1. Mn2 O1 Se1 (I4̄m2): LDA (remark: not the ground state) ρ 6.992 g/cm3, mean NN distance 2.098 Å, lattice constant a 3.076 Å, c 10.29 Å, mean bond length between the Mn site and its 2 nearest neighbours 1.937 Å
2. bismoclite (BiOCl), uniaxially strained by +2% along [001], zero transverse strain: PBE+D3(BJ) lowest zone-centre optic mode frequency (negative when imaginary) 68.07 cm⁻¹, ⟨ε∞⟩ 6.026, isotropically averaged refractive index n(λ → ∞) 2.455, optical birefringence (extraordinary minus ordinary) -0.314; vs observed: unstrained BiOCl (P4/nmm): refractive index 2.15 (at 589 nm, 298 K); unstrained BiOCl (bismoclite, P4/nmm): size of the birefringence 0.03 (at 589 nm)
3. FeCoPd (I4mm): MACE-MPA-0 (machine-learned potential) (remark: doubtful: it relaxed to a cell whose proportions differ from the given one's by over 8%) bulk modulus B 154 GPa
4. Ba3 Hf1 O9 Sn2 (Cmmm): MACE-MPA-0 (machine-learned potential) (remark: without LO-TO splitting) ω_max(Γ) 690 cm⁻¹
5. ordered CdS₀.₅Se₀.₅ (P6̄m2), +1.2% (0001) biaxial strain: GGA-PBEsol lowest zone-centre optic mode frequency (negative when imaginary) 55.57 cm⁻¹
6. Ga3 In1 Se3 Te1 (P3m1), (0001) in-plane biaxial strain of -2.4%, no out-of-plane cell relaxation: PBE+D3(BJ) hole effective mass (harmonic mean over directions) 0.230 mₑ
7. S1 Sn1, isolated sheet, same cell size and shape as SnSe: GGA-PBEsol (remark: without LO-TO splitting) ω_max(Γ) 308 cm⁻¹
8. In1 Na1 S2 (R3̄m), +1.2% (0001) biaxial strain: GGA-PBE cell volume per atom 21.9 Å³ per atom; vs observed: unstrained In1 Na1 S2 (R-3m): volume 20.76 Å³/atom (diffraction)
9. ordered Hf₀.₂₅Zr₀.₇₅O₂ (P4̄m2), -1.5% (001) biaxial strain: PET-OMat-S (machine-learned potential) elastic strain energy 8.933 meV per atom, mean biaxial stress (tension positive) -8.453 GPa
10. Al1 B3 N4 (Imm2): MACE-MPA-0 (machine-learned potential) (remark: doubtful: it includes the strain energy of another functional's geometry) formation energy per atom -0.89 eV atom⁻¹
11. Ba3 Bi2 La1 (Immm): GGA-PBE lowest zone-centre optic mode frequency (negative when imaginary) 38.83 cm⁻¹
12. I1 Mg1 Sc1 Se2 (I4̄m2): GGA-PBEsol elastic stiffness c13 40.75 GPa, elastic stiffness c33 90.19 GPa, elastic stiffness c44 10.66 GPa, Voigt-Reuss-Hill Poisson ratio ν_VRH 0.369, longitudinal sound velocity vl (polycrystalline) 3.862 km s⁻¹, transverse elastic wave velocity in the polycrystal 1.761 km s⁻¹
13. Ru2Co3Ni3 (P4mm): GGA-PBEsol magnetic moment per atom 1.09 μB/atom
14. Mo6 Sb1 Te8 (R3̄): GGA-PBE formation energy per atom -0.13 eV atom⁻¹
15. WMo3Te8 (Pm), +3% biaxial strain in the (001) plane: PBE+D3(BJ) lattice constant a 6.499 Å, lattice parameter b 3.572 Å, c 12.92 Å, ρ 8.280 g/cm3, mean NN distance 2.733 Å, shortest Mo–neighbor distance in the first coordination shell 2.692 Å
16. Mg1 O10 Sn4 Zn1 (Amm2), +1% (001) biaxial strain: PET-OMat-S (machine-learned potential) elastic strain energy 1.970 meV per atom, mean biaxial stress (tension positive) 2.273 GPa
17. C6 Co14 Gd1 Sm3 (P6/mmm): PBE+U cell volume per atom 11.4 Å³ per atom
18. Ag1 Rb1 Se1 (I4/mmm): PW91 me* 0.42 mₑ
19. Nb2CoAl (F-43m): GGA-PBE magnetic moment per atom 0.48 μB/atom
20. MgCdTe2 (P4/mmm), -1% uniaxial strain along [001]: LDA lowest zone-centre optic mode frequency (negative when imaginary) 26.06 cm⁻¹
21. alpha-quartz SiO2 (P3221), -1% biaxial strain in the (0001) plane: BKS (force field) cell volume per atom 12.5 Å³ per atom; vs observed: unstrained SiO2 (P3121): volume 12.56 Å³/atom (diffraction)
22. Mo1 Te4 Ti1 (P4/mmm), +1.5% (001) biaxial strain: vdW-DF-cx DOS within ~0.2 eV of EF 1.118 states/eV per atom, spin polarization around the Fermi energy 5.76 %, max. atomic spin moment ms 1.291 μ_B
23. Al1 C1 Ta1 Ti1 (R3m), ε_[112̄0] = +3%, uniaxial: GGA-PBE computed energy gap 0.00 eV
24. fluorite-type GeO₂: PBE+D3(BJ) (remark: doubtful: it includes the strain energy of another functional's geometry) formation energy per atom -1.00 eV atom⁻¹; vs observed: GeO2 (quartz type, P3121): formation enthalpy -131.7 kcal/mol